Computed values

At the PET-OMAD-S (machine-learned potential) level, rhombohedral ordered Mg0.5Zn0.5O [#166] (+2% uniaxial strain along [1-100]) shows a volume of 9.6 Å³ per atom.
At the RPBE level, monoclinic Ni2PdPtSi4 [#6] (+1.5% uniaxial strain along [010]) shows a volume of 14.1 Å³ per atom.
According to rev-vdW-DF2, hexagonal ReSnTe4 [#187] has a volume of 28.3 Å³ per atom.
According to PBEsol, monoclinic GaAlScN3 [#8] has a volume of 12.0 Å³ per atom.
According to PBEsol, tetragonal Zr4CP4 [#139] (+1.5% biaxial strain in the (001) plane) has a volume of 23.8 Å³ per atom.
At the PET-OMAD-S+D3(BJ) (machine-learned potential) level, orthorhombic ordered WS0.5Se1.5 [#31] shows a volume of 18.3 Å³ per atom.
At the PBE level, Ba2CaIrO6 [Fm-3m] (+1.6% uniaxial strain along [001]) (remark: not the ground state) shows a volume of 15.2 Å³ per atom. As measured, unstrained Ba2CaIrO6 (Fm-3m) has a volume of 14.63 Å³/atom (298 K, diffraction).
At the PBE level, CaSi2 [P4132] shows a volume of 21.6 Å³ per atom. As measured, CaSi2 (P-3m1) has a volume of 22.25 Å³/atom (diffraction).
According to PBE, orthorhombic Fe11MnLu [#44] has a volume of 12.5 Å³ per atom.
At the SevenNet-0 (machine-learned potential) level, α-WO3 [#130] shows a volume of 14.4 Å³ per atom. In experiments on it, the volume is 13.74 Å³/atom (diffraction).
At the PBEsol level, Ni2Cu2N [P4/mmm] (-0.8% uniaxial strain along [110]) shows a volume of 10.3 Å³ per atom.
At the rev-vdW-DF2 level, orthorhombic ordered W0.25Mo0.75Te2 [#25] shows a volume of 25.4 Å³ per atom.
According to PBEsol, rutile GeO2 [#136] (+1% biaxial strain in the (001) plane) has a volume of 9.6 Å³ per atom. Measurements on unstrained GeO2 (P42/mnm) find a volume of 9.20 Å³/atom (diffraction).
At the PBE level, rhombohedral InBP2 [#160] (+2.4% biaxial strain in the (0001) plane) shows a volume of 19.2 Å³ per atom.
At the PBEsol level, KSrHfBiO6 [F-43m] shows a volume of 14.1 Å³ per atom.
At the PBEsol level, monoclinic Al3Cu3Ni2 [#12] (+1.5% biaxial strain in the (010) plane) shows a volume of 12.5 Å³ per atom.
According to r2SCAN, cubic Al2NiCo [#225] has a volume of 11.7 Å³ per atom.
At the bond-order (force field) level, zinc-blende CdTe [#216] (+2.4% uniaxial strain along [111]) shows a volume of 34.5 Å³ per atom. In experiments on unstrained CdTe (F-43m), the volume is 34.01 Å³/atom (diffraction).
According to SevenNet-0 (machine-learned potential), orthorhombic Pb2Cs2Cl3Br3 [#47] has a volume of 40.5 Å³ per atom.
At the PET-OMat-S (machine-learned potential) level, SiGe15 [P3m1] shows a volume of 23.7 Å³ per atom.
According to PBE, rokühnite (H4FeO2Cl2) has a volume of 13.6 Å³ per atom. Experimentally, it has a volume of 12.06 Å³/atom (diffraction).
According to PET-OMAD-S (machine-learned potential), orthorhombic CuLaSrO4 [#65] (-2.4% biaxial strain in the (001) plane) has a volume of 12.8 Å³ per atom.
According to PBE, Sn3GeSi2 [P3m1] (+1% biaxial strain in the (10-10) plane) has a volume of 28.9 Å³ per atom.
According to MACE-MPA-0 (machine-learned potential), hexagonal K6CSe [#187] (remark: doubtful: it relaxed to a cell whose proportions differ from the given one's by over 8%) has a volume of 37.5 Å³ per atom.
According to PBEsol, Hg3Sb [Pmmm] (at 4 GPa) has a volume of 22.9 Å³ per atom.
At the revPBE level, trigonal ordered Ga0.5Al0.5Sb [#156] shows a volume of 30.7 Å³ per atom.
According to SevenNet-l3i5 (machine-learned potential), L12 In3Sc has a volume of 23.3 Å³ per atom. Measurements on it find a volume of 22.18 Å³/atom (diffraction).
According to MACE-MPA-0 (machine-learned potential), inverse spinel In2CdO4 [#74] (+0.75% biaxial strain in the (001) plane) has a volume of 14.5 Å³ per atom. As measured, unstrained In2CdO4 (Fd-3m) has a volume of 13.75 Å³/atom (diffraction).
At the PBE level, rhombohedral Fe3Y [#166] shows a volume of 15.1 Å³ per atom.
At the PBEsol level, SnSiO4 [P2] (at 3 GPa) shows a volume of 12.1 Å³ per atom.
At the PET-OMAD-S+D3(BJ) (machine-learned potential) level, cubic CsCdCl3 [Pm-3m] shows a volume of 27.3 Å³ per atom. When it is measured, the volume is 28.12 Å³/atom (diffraction).
At the PBE level, t-Se shows a volume of 29.3 Å³ per atom. When it is measured, the volume is 27.10 Å³/atom (diffraction).